Simulation summary

Crystal; Symmetry; Method; Average volume per atom [Å^3/atom]; measured
ZrNb2Ge2; P4/mbm, tetragonal; r2SCAN; 18; -
C10H28Cl4N4O4; P-1, triclinic; r²SCAN+rVV10; 9; -
Na2UV2O6; C2/m; r²SCAN+U; 13; -
Co2Rh5Ir2; C2/m, monoclinic; r2SCAN; 13; -
C5H5Cl2Ru; C2/c, monoclinic; r²SCAN+rVV10; 12; -
C5H6N2; P2_12_12_1, orthorhombic; r²SCAN+rVV10; 9; volume 9.18 Å³/atom (150 K, diffraction)
RaSrCuO3; C2/m, monoclinic; r²SCAN+U; 16; -
CdNi2F6; P4_2/mnm, tetragonal; r²SCAN+U; 12; -
K2PuS3; C2/m; r²SCAN+rVV10; 27; -
SrPtS3; Pnma, orthorhombic; r2SCAN; 21; -
C14H9ClN2O2S; P-1, triclinic; r²SCAN+rVV10; 10; -
LaRhS3; Pnma, orthorhombic; r2SCAN; 20; -
V4Cr3Fe2; P-3m1, trigonal; r2SCAN; 13; -
Ni5Pt; C2/m, monoclinic; r2SCAN; 12; -
Nb6CoGa; Pm-3, cubic; r2SCAN; 17; -
TlSr4Al2O9; I4/mmm, tetragonal; r2SCAN; 13; -
La8RuIrPd2; P2/m, monoclinic; r2SCAN; 32; -
Zr3Al5; Pmmm, orthorhombic; r2SCAN; 18; -
Rb3TmNb2O8; P-3m1, trigonal; r2SCAN; 18; -
CsSbH2Br8; P-1, triclinic; r²SCAN+rVV10; 32; -
Tl3Sc2US6; C2/m; r2SCAN; 25; -
La3AuIn2; P4/mmm, tetragonal; r2SCAN; 30; -
ordered Hf0.4Zr0.6; C2/c, monoclinic; r2SCAN; 23; -
CrCo2GaC; P4/mmm, tetragonal; r2SCAN; 11; -
Ba3MgPu2O9; P-3m1, trigonal; r²SCAN+U; 15; -
KTlIn2Br4; P2/m, monoclinic; r²SCAN+rVV10; 35; -
NpPuO5; C2/c, monoclinic; r²SCAN+U; 16; -
Ti2Te3Se; Pm; r²SCAN+rVV10; 26; -
KIrS2; R-3m, rhombohedral; r2SCAN; 20; -
Bi2AlSe2BrCl4; P-1; r²SCAN+rVV10; 28; volume 28.38 Å³/atom (293 K, diffraction)
ZrBrCl2; Amm2, orthorhombic; r²SCAN+rVV10; 28; -
La3Te5; P6_3/mcm, hexagonal; r²SCAN+rVV10; 33; -